{"compound": "AlGaSb2", "space_group": "P-4m2, tetragonal", "method": "GGA-PBEsol", "crystal density [g/cc]": 4.877, "average nearest-neighbor distance [Å]": 2.657, "unit cell dimension a [Å]": 4.349, "c-axis length [Å]": 6.124, "⟨dNN⟩ (Ga site, 4-fold coordination) [Å]": 2.654}
{"compound": "spinel Ni2ZnO4", "system": "without spin polarization", "method": "GGA-PBE", "mean atomic volume [Å³/atom]": 10.1}
{"compound": "wurtzite MgTe", "space_group": "P63mc", "method": "r2SCAN meta-GGA", "unit cell dimension a [Å]": 4.573, "c-axis length [Å]": 7.451, "crystal density [g/cc]": 3.739, "average nearest-neighbor distance [Å]": 2.797, "experimental value": "a = 4.54, c = 7.395 Å, density 3.85 g/cm³ (wurtzite)"}
{"compound": "Mo4S7Se", "space_group": "Pm", "system": "+0.75% uniaxial strain along [010]", "method": "PBE+D3(BJ)", "unit cell dimension a [Å]": 5.468, "unit cell dimension b [Å]": 3.187, "c-axis length [Å]": 12.16, "crystal density [g/cc]": 5.384, "average nearest-neighbor distance [Å]": 2.407, "shortest bond length from Se to its first coordination sphere [Å]": 2.520}
{"compound": "Mo2WC3", "space_group": "P-6m2, hexagonal", "system": "+2% [1-100] uniaxial strain", "method": "GGA-PBEsol", "mean atomic volume [Å³/atom]": 10.3}
{"compound": "Zn2MgBe2O5", "space_group": "Cm, monoclinic", "system": "under biaxial strain of +3% in the (001) plane", "method": "HSE06@PBE", "computed direct gap Eg,dir [eV]": 4.204}
{"compound": "Ni2Pt5CoFe2", "space_group": "P4mm, tetragonal", "system": "under biaxial strain of +1% in the (100) plane", "method": "PET-OMat-S (machine-learned potential)", "mean atomic volume [Å³/atom]": 13.8}
{"compound": "Cd3MgTe4", "space_group": "P3m1, trigonal", "system": "+2% [11-20] uniaxial strain", "method": "DFT-LDA", "mean atomic volume [Å³/atom]": 33.2}
{"compound": "Mo3ZrC2N2", "space_group": "P-3m1, trigonal", "system": "+3% biaxial strain in (11-20), no Poisson relaxation", "method": "DFT-LDA", "density of states within about 0.2 eV of the Fermi energy [states/eV per atom]": 0.400}
{"compound": "Sn2CdZnO6", "space_group": "R3, rhombohedral", "method": "GGA-PBE", "mean atomic volume [Å³/atom]": 12.7}
{"compound": "MoWSe4", "space_group": "P-3m1", "system": "-1.2% uniaxial strain along [11-20]", "method": "PBE+D3(BJ)", "mean atomic volume [Å³/atom]": 19.6}
{"compound": "Zn3SeTe2", "space_group": "Cmc21, orthorhombic", "system": "under biaxial strain of +1.5% in the (001) plane", "method": "GGA-PBE", "unit cell dimension a [Å]": 4.318, "unit cell dimension b [Å]": 22.38, "c-axis length [Å]": 6.927, "crystal density [g/cc]": 5.263, "average nearest-neighbor distance [Å]": 2.591, "shortest bond length from Te to its first coordination sphere [Å]": 2.646}
{"compound": "Al2GaN3", "space_group": "Cm, monoclinic", "system": "Cm-ordered, unlike-pair fraction 50%", "method": "revPBE+D3", "remark": "doubtful: it includes the strain energy of another functional's geometry", "formation energy per atom [eV atom⁻¹]": -1.03}
{"compound": "MnCd3Te4", "space_group": "Pmm2, orthorhombic", "method": "r2SCAN meta-GGA", "net magnetization [μB per atom]": 0.00}
{"compound": "ZrHfPb2O6", "space_group": "I4mm, tetragonal", "method": "HSE06@PBE", "computed direct gap Eg,dir [eV]": 3.686}
{"compound": "pyrochlore Ti2La2O7", "system": "+2% biaxial strain in (001), no Poisson relaxation", "method": "MACE-MPA-0 (machine-learned potential)", "elastic strain energy [meV atom⁻¹]": 12.92, "mean biaxial stress (tension positive) [GPa]": 7.574}
{"compound": "NiSi", "space_group": "Pmmn, orthorhombic", "system": "+3.6% biaxial strain in (010), no Poisson relaxation", "method": "GGA-PBEsol", "density of states within about 0.2 eV of the Fermi energy [states/eV per atom]": 0.306, "Fermi-surface average of vF [10⁵ m/s]": 5.701, "elastic strain energy [meV atom⁻¹]": 34.90, "mean biaxial stress (tension positive) [GPa]": 12.55}
{"compound": "NiTiGe2", "space_group": "Pmn21, orthorhombic", "system": "under biaxial strain of -1.5% in the (001) plane", "method": "r2SCAN meta-GGA", "unit cell dimension a [Å]": 3.801, "unit cell dimension b [Å]": 5.832, "c-axis length [Å]": 5.212, "crystal density [g/cc]": 7.238, "average nearest-neighbor distance [Å]": 2.429, "shortest bond length from Ni to its first coordination sphere [Å]": 2.376}
{"compound": "NbBiO4", "space_group": "Cmmm, orthorhombic", "method": "GGA-PBEsol", "mean atomic volume [Å³/atom]": 14.0, "experimental value": "NbBiO4 (P-1): volume 13.55 Å³/atom (diffraction)"}
{"compound": "WMoO6", "space_group": "Cmm2", "system": "started as Cmm2 (form 1)", "method": "GGA-PBEsol", "remark": "doubtful", "static dielectric constant": 22.9}
{"compound": "ZnPb2Se3", "space_group": "I4/mmm, tetragonal", "method": "GGA-PBE", "formation energy per atom [eV atom⁻¹]": -0.45}
{"compound": "Al4AsPSb2", "space_group": "Pm, monoclinic", "method": "PBE+D3", "bulk modulus K [GPa]": 63}
{"compound": "GaInO3", "space_group": "R-3, rhombohedral", "method": "GGA-PBEsol", "remark": "doubtful", "orientationally averaged effective hole mass (harmonic average) [m0]": 1.780}
{"compound": "VSSe", "system": "atomically thin sheet, biaxial in-plane strain ε = -1%", "method": "GGA-PBE", "remark": "doubtful", "valence band maximum below the vacuum level [eV]": 5.85}